Computed values

Within PET-MAD-S 1.6+D3(BJ) (machine-learned potential), a 2D sheet of Ga2TeSe (space group P63mc, hexagonal) (thickness of 2 layers) is found to have a cleavage energy of 0.30 J/m².

GaInAl2N3As (space group Amm2, orthorhombic) was studied in DFT (PBEsol), where its lattice constant a equals 3.368 Å, its lattice constant b equals 7.053 Å, its lattice constant c equals 9.704 Å, its density equals 5.121 g/cm³, its mean distance to the nearest neighbour equals 2.010 Å and its mean distance from In to its 3 nearest neighbours equals 2.234 Å.

Within DFT (PBE), SnMg2GeO6 (space group Cm, monoclinic) is found to have a calculated band gap of 0.31 eV.

Within revTPSS, As_{Si}^{×} in FeSiAs (space group F-43m, cubic) (24-atom supercell, referenced to the pure elements) (remark: doubtful: it includes the strain energy of another functional's geometry) is found to have a formation energy of 0.28 eV.

Ga_{Zn} (site 4 of 5) in Zn5MgO6 (space group P3m1, trigonal) (1 of 15 replaced) was studied in vdW-DF-cx, where its calculated widest gap near the Fermi level equals 0.793 eV and its calculated gap between filled and empty levels equals 0.000 eV.

In experiments on IrSi (Pnma), the work function is 5.08 eV (photoemission in UHV). Within DFT (PBEsol), the (001) face of orthorhombic IrSi (film thickness 12.5 Å) is found to have a work function of 4.85 eV.

Within DFT (PBE), C_{N} in WC-type VN (space group P-6m2, hexagonal) (12.5% C-doped) is found to have a lattice constant a of 2.751 Å, a lattice constant c of 2.646 Å, a mean distance from the doped site to its 6 nearest neighbours of 2.067 Å and a change in volume per atom of 0.855 %.

Within MACE-MPA-0 (machine-learned potential), the (11-20) face of CoPdO2 delafossite (film thickness 7.0 Å) is found to have a surface energy of 0.91 J/m².

Within PBE+D3(BJ), a 2D sheet of MoTe2 (space group P21/m, monoclinic) (thickness of 2 layers) is found to have a cleavage energy of 0.61 J/m².

MoW3Si8 (space group Cmmm, orthorhombic) was studied in DFT (PBEsol), where its density of states within about 0.4 eV of the Fermi level equals 0.126 states/eV per atom.

Within revPBE, the (11-20) surface of PtCoOSe (space group R3m) (7.9 Å film) is found to have a work function of 4.59 eV.

Al2NP (space group P3m1, trigonal) was studied in DFT (PBE), where its lattice constant a equals 3.488 Å, its lattice constant c equals 5.792 Å, its density equals 2.692 g/cm³, its mean distance to the nearest neighbour equals 2.037 Å and its shortest distance between two atoms equals 1.909 Å.